Computed values

[DFT (PBEsol)] trigonal HgCd7Se7Te [P3m1], neutral mercury-on-selenium antisite (Hg_Se) (site 6 of 7), 48-atom cell, from the pure elements (remark: doubtful): formation energy = 3.0 eV
[r2SCAN meta-GGA] rhombohedral WCa3O6 [R-3]: volume = 14 Å³ per atom; vs measured: WCa3O6 (P21/c): volume = 12.91 Å³/atom (diffraction)
[DFT (PBEsol)] orthorhombic CoRu2Mn3As3(010) [Amm2], 16.5 Å film: magnetic moment = 1.3 μB per atom
[PBEsol+D3(BJ)] Ga2Al2P3As [P1], neutral As-on-P antisite (site 5 of 6), 32-atom cell, from the pure elements (remark: doubtful: it includes the strain energy of another functional's geometry): formation energy = 0.2 eV
[HSE06 hybrid DFT] monoclinic CrMgP2O7 [C2], neutral oxygen vacancy (V_O) (site 4 of 4), 33-atom cell: calculated widest gap near the Fermi level = 3.666 eV, calculated gap between filled and empty levels = 3.666 eV, net spin moment of the cell = 12 μB, largest spin moment on one atom = 3.388 μB
[HISS] tetragonal MoNb4(100) [I4/m], 10.9 Å film: calculated band gap = 0.0 eV
[r2SCAN meta-GGA] Mg4In4Sn [I4/mmm], (001) surface, 8.8 Å film: surface energy = 0.6 J/m²
[DFT-LDA] tetragonal ZnAg2AsS4 [I-4]: density of states within about 0.4 eV of the Fermi level = 0.302 states/eV per atom
[PET-OMAD-S (machine-learned potential)] rhombohedral AlZnCuCa [R3m]: elastic constant C44 = 20.01 GPa, Poisson's ratio (Hill average) = 0.238, longitudinal speed of sound in a polycrystal = 4.843 km/s, transverse speed of sound in a polycrystal = 2.839 km/s, elastic Debye temperature = 347.5 K
[AM05] CdZn5S5Se [R3], neutral Cu interstitial, 24-atom cell, from the pure elements (remark: doubtful: it includes the strain energy of another functional's geometry): formation energy = 2.8 eV
[PET-OMAD-S (machine-learned potential)] triclinic Ni2Zn10Ag15Au6 [P1], far pair: interaction energy of the pair (negative for attraction) = -0.025 eV
[DFT-LDA] orthorhombic InAg3Mg2(010) [Cmmm], 13.9 Å film (remark: doubtful: it includes the strain energy of another functional's geometry): surface energy = 1.0 J/m²
[HISS] monoclinic PdPtS4 [P2_1/c], iodine atom occupying a sulfur lattice site (I_S) (next to 2 Pd and 1 S), 3.12% I: calculated widest gap near the Fermi level = 1.633 eV, calculated gap between filled and empty levels = 1.633 eV, net spin moment of the cell = 1 μB, largest spin moment on one atom = 0.494 μB
[HSE06 hybrid DFT] tetragonal Np3ThO4Se4 [I4mm]: magnetic moment = 0.8 μB per atom
[DFT (PBEsol)] tetragonal ZrHf4C2N3 [I4mm], neutral carbon-on-nitrogen antisite (C_N) (site 3 of 3), 50-atom cell, from the pure elements: formation energy = 1.5 eV
[MS0] Sc2TiB6 [P-31m], Hf substituting for Sc, 1 in 12: density of states within about 0.4 eV of the Fermi level = 0.243 states/eV per atom